DFT results

In the lab, undoped ZnTe (cubic, F-43m) shows a band gap of 2.25 eV (300 K). A Zr-for-Zn substitution in zinc blende ZnTe (1-in-16 replacement) was studied in LDA (remark: doubtful: the moment doesn't fit the electron count, so bands are partly filled on this k-mesh), where its computed largest Eg near the Fermi energy equals 1.099 eV and its computed HOMO-LUMO gap equals 0.000 eV.
Within PBEsol, a Ge-for-Bi substitution (site 1 of 2) in strontium bismuth oxide Sr₂Bi₂O₅ (space group Pnma, #62) (1-in-8 replacement) (remark: doubtful) is found to have a computed largest Eg near the Fermi energy of 0.441 eV.
In experiments on undoped SnO2 (P42/mnm), the band gap is 3.54 eV. A Ru-for-Sn substitution in tetragonal rutile SnO₂ (1-in-8 replacement) was studied in DSH, where its computed largest Eg near the Fermi energy equals 3.833 eV, its computed HOMO-LUMO gap equals 3.833 eV, its net spin magnetic moment per cell equals 2 Bohr magnetons and its largest atomic spin magnetic moment equals 1.473 Bohr magnetons.
A Ca-for-Mg substitution in MgGa₂Se₂Te₂ (space group P1, #1) (1-in-5 replacement) was studied in PBE0, where its computed largest Eg near the Fermi energy equals 3.113 eV and its computed HOMO-LUMO gap equals 3.113 eV.
When undoped BaAlBO3F2 (P-62c) is measured, the optical gap is 7.52 eV (UV absorption edge). A neutral F vacancy defect in BaAlBO₃F₂ (space group P6₃/m, #176) (periodic cell with 48 atoms) was studied in r2SCAN, where its computed largest Eg near the Fermi energy equals 4.367 eV and its computed HOMO-LUMO gap equals 1.434 eV.
A neutral Sn antisite on the Pt site in platinum tin sulfide PtSnS (space group Pca2₁, #29) (periodic cell with 24 atoms) was studied in HSE06, where its computed largest Eg near the Fermi energy equals 0.405 eV and its computed HOMO-LUMO gap equals 0.405 eV.
Within SCAN+rVV10, Pb3SnO6 (space group R-3) is found to have a computed largest Eg near the Fermi energy of 1.108 eV and a computed HOMO-LUMO gap of 1.108 eV.
A Ba-for-Rb substitution in rubidium copper oxide RbCuO₂ (space group C2/c, #15) (1-in-8 replacement) was studied in DSH (remark: doubtful), where its computed largest Eg near the Fermi energy equals 1.317 eV.
A neutral As vacancy defect (site 8 of 8) in indium gallium aluminum arsenide In₃GaAl₄As₈ (space group Pm, #6) (periodic cell with 32 atoms) was studied in HSE06 (remark: doubtful), where its computed largest Eg near the Fermi energy equals 0.720 eV.
When Ga0.5In0.5As (alloy, F-43m) is measured, the band gap is 0.75 eV. Within HSE12s, the indium gallium arsenide InGaAs₂ (space group Pmm2, #25) is found to have a computed largest Eg near the Fermi energy of 0.735 eV and a computed HOMO-LUMO gap of 0.735 eV.
Within r2SCAN+rVV10, the gallium aluminum chloride GaAlCl₄ (space group P2₁/c, #14) is found to have a computed largest Eg near the Fermi energy of 4.647 eV and a computed HOMO-LUMO gap of 4.647 eV.
Within r2SCAN+rVV10, a Fe-for-Si substitution in tetragonal SiS₂ (1-in-8 replacement) is found to have a computed largest Eg near the Fermi energy of 1.371 eV and a computed HOMO-LUMO gap of 0.474 eV.
Within r2SCAN+rVV10, a Sb-for-O substitution in AgNCO (space group P2₁/m, #11) (1-in-8 replacement) is found to have a computed largest Eg near the Fermi energy of 1.422 eV and a computed HOMO-LUMO gap of 0.427 eV.
Within HSE06, a neutral Cu interstitial in In2MnZr2S6 (space group C2/m) (33-atom cell) (remark: not the ground state) is found to have a computed largest Eg near the Fermi energy of 0.940 eV, a computed HOMO-LUMO gap of 0.000 eV, a net spin magnetic moment per cell of 14 Bohr magnetons and a largest atomic spin magnetic moment of 4.526 Bohr magnetons.
Within DD-PBE0, Mg2GaPN4 (space group Pmn21) is found to have a computed largest Eg near the Fermi energy of 4.598 eV and a computed HOMO-LUMO gap of 4.598 eV.
Within PBEsol, N substituting for O (site 1 of 2) in NaLa2TaO6 (space group R3) (1 in 24) is found to have a computed largest Eg near the Fermi energy of 2.905 eV and a computed HOMO-LUMO gap of 0.646 eV.
Within B3LYP, the gallium aluminum nitride GaAl₄N₅ (space group I4/m, #87) is found to have a computed largest Eg near the Fermi energy of 5.132 eV and a computed HOMO-LUMO gap of 5.132 eV.
CsCu₂Cl₂I (space group P2₁/m, #11) was studied in r2SCAN+D3(BJ), where its computed largest Eg near the Fermi energy equals 2.473 eV and its computed HOMO-LUMO gap equals 2.473 eV.
Zn substituting for B in Ga2BAs2Sb (space group Cm) (1 in 5) was studied in MS2, where its computed largest Eg near the Fermi energy equals 0.988 eV and its computed HOMO-LUMO gap equals 0.000 eV.
Within HSE06, a Zn-for-Li substitution (site 1 of 2) in cesium rubidium lithium arsenide CsRbLi₄As₂ (space group Pmm2, #25) (1-in-16 replacement) is found to have a computed largest Eg near the Fermi energy of 1.016 eV and a computed HOMO-LUMO gap of 0.000 eV.
Within HSE06, an I-for-Te substitution in magnesium mercury telluride Mg₃HgTe₄ (space group P4̄3m, #215) (1-in-16 replacement) is found to have a computed largest Eg near the Fermi energy of 1.825 eV and a computed HOMO-LUMO gap of 0.000 eV.
Within HSE06, Eu substituting for La in delafossite LaCuO2 (space group R-3m) (6.25% Eu) (remark: doubtful) is found to have a computed largest Eg near the Fermi energy of 2.501 eV.
A neutral Cu antisite on the Sc site (6-fold site) in cesium scandium copper telluride CsSc₃Cu₂Te₆ (space group C2/m, #12) (periodic cell with 36 atoms) was studied in HISS, where its computed largest Eg near the Fermi energy equals 1.192 eV.
When undoped P (black phosphorus) is measured, the band gap is 0.3 eV (multilayer). A neutral P vacancy (site 1 of 4) in P (space group Amm2, #38) (periodic cell with 24 atoms) was studied in HSEsol (remark: doubtful: the moment doesn't fit the electron count, so bands are partly filled on this k-mesh), where its computed largest Eg near the Fermi energy equals 1.578 eV, its computed HOMO-LUMO gap equals 0.000 eV, its net spin magnetic moment per cell equals 0.749 Bohr magnetons and its largest atomic spin magnetic moment equals 0.069 Bohr magnetons.